Task: estimate the r2SCAN+U+rVV10 fit to orders, mean field result for rock-salt nickel monoxide (transition: Néel).
Answer: mean-field T_N from exchange constants fitted to magnetic orderings 468 K

Task: estimate the HSEsol result for silver(I) sulfide (Ag2S) [Cmcm, #63].
Answer: atomic volume 23 Å³/atom
Experiment gives Ag2S (P21/c) a volume of 18.90 Å³/atom (diffraction).

Q: What does r2SCAN give for CoFeO5V [C2/c, #15]?
A: The calculated VBM–CBM gap is 1.0 eV.

Task: estimate the r2SCAN result for CGaTaTi [P63mc, #186].
Answer: atomic volume 14 Å³/atom

Task: estimate the r2SCAN+D4 result for Au2STe [Pmn21, #31].
Answer: energy above the lowest-energy combination of other phases 33 meV/atom

Task: estimate the HSE06 result for H5LiPdSr2 [Pmmm, #47].
Answer: atomic volume 13 Å³/atom

Task: estimate the r2SCAN+rVV10 result for Co2O(PO4) [C2/c].
Answer: largest local moment 2.74 μB, magnetic polarization J 0.00 T and lowest energy among non-FM spin configurations, referenced to FM -139.4 meV per magnetic atom

Q: What does r2SCAN+U give for MnO6Sr2Te [I4/m, #87]?
A: The crystal density is 5.79 g/cm3 and the energy above the lowest-energy combination of other phases is -36 meV/atom.

Q: What does PBEsol+DMFT at 600 K with a fixed double counting, paramagnetic give for Ir2Mn6N [P4/mmm, #123] (double counting: fixed, kelvin: 600)?
A: The PM-state E_gap (DMFT) is 0.0 eV, the largest long-lived local moment along one axis in paramagnetic DMFT is 2.3 μB and the highest DMFT-calculated instantaneous local moment along the quantization axis is 2.94 μB.

Task: estimate the r2SCAN result for CrSiP2N6 [C2/c].
Answer: crystal density 4.21 g/cm3, energy above the lowest-energy combination of other phases 70 meV/atom and cohesive energy of the solid 4.99 eV/atom

Q: What does HSE06 give for CoF4K [Pmm2, #25]?
A: The atomic volume is 15 Å³/atom.

Task: estimate the r2SCAN+rVV10 result for GaCrTe3 [R3m].
Answer: formation enthalpy -0.4 eV/atom